First-principles data

Task: estimate the PBEsol result for rhombohedral AlAgSe$_{2}$ in R$\bar{3}$m, #166 (fixed AgAlS$_{2}$ cell) (remark: without LO-TO splitting).
Answer: top zone-centre optical mode 447 cm-1

Task: estimate the HSE06+D3 result for monoclinic BiSeBr in P2$_{1}$/m, #11 (remark: without LO-TO splitting).
Answer: top zone-centre optical mode 185 cm-1
When BiSeBr (Pnma) is measured, the highest zone-centre phonon is 180 cm⁻¹ (film, Raman).